Simulation summary

Calculations on MoF5 (C2/m, No. 12) with rVV10 yield a volume of 14.1 Å³ per atom. In experiments on it, the volume is 14.65 Å³/atom (diffraction).
Calculations on cubic La2O3 with PBE0 yield a calculated least direct gap of 5.84 eV. Measurements on La2O3 (C-form, Ia-3) find an optical gap of 5.6 eV (film, onset of strong absorption, UV absorption edge).
Calculations on cubic BaTiO3 (Pm-3m) with DFT-PBEsol yield a lattice constant a of 3.970 Å. Measurements on it find a = 4.031 Å (cubic).
Calculations on aragonite CaCO3 (Pnma) (on the r2SCAN+D4 structure) with DFT (r2SCAN) yield an electronic permittivity of 2.77. In the lab, CaCO3 (R-3c) shows an electronic permittivity of 2.63 (in the basal plane, infrared reflectance).
With rVV10, we obtain for corundum-type Ti2O3 an elastic constant C33 of 300 GPa, an elastic constant C44 of 91.4 GPa and an elastic constant C66 of 85.8 GPa.
With revPBE, we obtain for α-Nb2C (Pnma, No. 62) a formation energy of -0.50 eV per atom. As measured, Nb2C (Co2N type) has a formation enthalpy of -44.5 kcal/mol (298 K).
Calculations on 2H-MoSe2 (P63/mmc, No. 194) with PBE0 yield an elastic constant C33 of 3.3 GPa, an elastic constant C44 of 2.0 GPa and an elastic constant C66 of 67.2 GPa. In the lab, it shows a C33 of 54.9 GPa (femtosecond pump-probe), a C44 of 18.8 GPa (single crystal, micro-Brillouin light scattering) and a C66 of 71 GPa (single crystal, micro-Brillouin light scattering).
With r2SCANh, we obtain for LiMgVO4 (Cmcm, No. 63) a formation energy of -2.75 eV per atom.